Sc2BiS (space group R-3m)
functional: r²SCAN
density of states N(E) averaged over approximately E_F ± 0.4 eV: 0.492 states/eV per atom

orthorhombic Fe5B2 (space group Cmmm), (100) surface plane, slab thickness = 5.8 Å
functional: r²SCAN
magnetization M: 1.88 μB/atom

cubic plutonium dodecaboride (PuB12) (space group Fm-3m), (001) surface plane, slab thickness = 11.1 Å
functional: PBEsol
⟨d_NN⟩: 1.754 Å
extent of the slab's atomic coordinates along the surface normal: 9.692 Å
closest atom–atom distance: 1.635 Å

trigonal In2AlAsSb2 (space group P3m1), neutral Al-on-Sb antisite defect (site 2 of 4), supercell of 36 atoms
functional: r²SCAN
average outward displacement of the defect's nearest neighbors: -0.141 Å
largest displacement of a host atom: 0.170 Å

Sb2Se3 (space group P21/c), sheet, 1 layer
functional: vdW-DF-C09
ionization potential: 5.13 eV
expt.: Sb2Se3 (orthorhombic, Pbnm setting, Pnma): ionisation energy = 5.13 eV ((100) face, XPS valence band edge and secondary electron cut-off)

tetragonal CaPtAl (space group P4/nmm), (100) surface plane, slab thickness = 8.4 Å
functional: HSE06
work function: 3.43 eV

orthorhombic uranium borocarbide (UBC) (space group Cmcm)
functional: r²SCAN
density of states N(E) averaged over approximately E_F ± 0.2 eV: 1.109 states/eV per atom

orthorhombic Fe2Pd6Cu (space group Fmmm), (010) surface plane, slab thickness = 10.9 Å
functional: optB88-vdW
work function: 4.97 eV

rhombohedral PtAgCu5Al (space group R3m), (11-20) surface plane, slab thickness = 10.4 Å
functional: HSE06
work function: 4.68 eV

trigonal germanium nitride (Ge3N4) (space group P31c), Be substituting for Ge (site 2 of 2), 1 out of 12
functional: PBEsol
remark: doubtful: the moment doesn't fit the electron count, so bands are partly filled on this k-mesh
total magnetization of the cell: 1.5 Bohr magnetons
largest on-site spin moment: 0.253 Bohr magnetons

monoclinic Hf4Mo3 (space group C2/m)
functional: r²SCAN
mean atomic volume: 18.8 Å3/atom

tetragonal FePdAl2 (space group P4/mmm), (110) surface plane, slab thickness = 8.3 Å
functional: PBEsol
magnetization M: 0.17 μB/atom

tetragonal Hf4C3N (space group P4/mmm)
functional: PBEsol
enthalpy of formation: -1.27 eV per atom

orthorhombic CoNiB (space group Fdd2), (010) surface plane, slab thickness = 4.6 Å
functional: HSEsol
density of states N(E) averaged over approximately E_F ± 0.2 eV: 0.230 states/eV per atom
degree of spin polarisation around E_F: 10.12 %
largest on-site spin moment: 1.509 Bohr magnetons

Hg2ZnTe3 (space group P3m1), (11-20) surface, 9.0 Å film
functional: HSE12s
calculated minimum direct energy gap: 1.655 eV

Ba2AuP, slab model of the (110) surface, film thickness ~8 Å, plane indexed on the ordered lattice, As replacing the outermost P atoms
functional: HISS
calculated minimum direct energy gap: 0.762 eV

tetragonal Rb4KI5 (space group I4/mmm)
functional: r²SCAN+SOC
hole eff. mass (directional harmonic avg.): 1.158 mₑ

BaCuMnSe3 (space group Cmcm), neutral Mn-on-Cu antisite, 36-atom cell
functional: PBEsol
density of states N(E) averaged over approximately E_F ± 0.4 eV: 0.375 states/eV per atom
degree of spin polarisation around E_F: 80.99 %
total magnetization of the cell: 30 Bohr magnetons
largest on-site spin moment: 3.919 Bohr magnetons

rhombohedral TiRuO3 (space group R-3), neutral B interstitial defect, vs. pure elements, 40 atoms/cell
functional: r²SCAN+D3(BJ)-ATM
formation energy E_f: 2.03 eV

trigonal Na2ThP2 (space group P-3m1), (11-20) surface plane, slab thickness = 10.9 Å
functional: r²SCAN+D4+SOC
calculated minimum direct energy gap: 1.375 eV

hexagonal Co2Al5 (space group P6_3/mmc)
functional: r²SCAN
enthalpy of formation: -0.42 eV per atom
expt.: formation enthalpy = -290 kJ/mol (experimental value quoted from de Boer et al.)

beta-Ti3Au, Ru substituting for Ti, 1 out of 24
functional: PBEsol
density of states N(E) averaged over approximately E_F ± 0.4 eV: 0.989 states/eV per atom

La6HfSc2 (space group Immm)
functional: LAK
density of states N(E) averaged over approximately E_F ± 0.4 eV: 1.403 states/eV per atom

hexagonal Hf4AuGeN2 (space group P-6m2), (11-20) surface plane, slab thickness = 8.0 Å
functional: HSEsol
remark: doubtful: it includes the strain energy of another functional's geometry
surface energy γ: 2.05 J/m2

Sr3Rh8B6 (space group Fmmm), Ga substituting for B (5-fold site), 1 in 12
functional: r²SCAN
a-axis lattice constant: 5.618 Å
b: 9.978 Å
lattice constant c: 17.38 Å
average distance from the impurity site to the 5 nearest atoms: 2.405 Å
relative change in volume per atom: 2.549 %

arsenic triselenide (As2Se3), S substituting for Se (3-fold site) in a sheet, 1 out of 27
functional: LDA
ionization potential: 5.33 eV

K2IrBr6 (space group Fm-3m), neutral Br vacancy, 36-atom cell
functional: HSE06
density of states N(E) averaged over approximately E_F ± 0.4 eV: 0.687 states/eV per atom

hexagonal ScPtNiGa (space group P-6m2), (11-20) surface plane, slab thickness = 10.4 Å
functional: PBEsol
work function: 4.32 eV

monoclinic Sc3Zr (space group C2/m), neutral N interstitial defect, supercell of 32 atoms
functional: r²SCAN
density of states N(E) averaged over approximately E_F ± 0.4 eV: 1.414 states/eV per atom

FrZnAs (space group P-6m2), (11-20) surface, 10.6 Å film
functional: PBEsol
E_vac − E_CBM: 2.57 eV

KBC4N4 (space group I41/a), neutral K vacancy, 40-atom cell
functional: r²SCAN
average outward displacement of the defect's nearest neighbors: 0.187 Å
largest displacement of a host atom: 0.258 Å

triclinic Pb2CdS2Se (space group P1), (010) surface plane, slab thickness = 4.2 Å
functional: HSE06
calculated minimum direct energy gap: 2.442 eV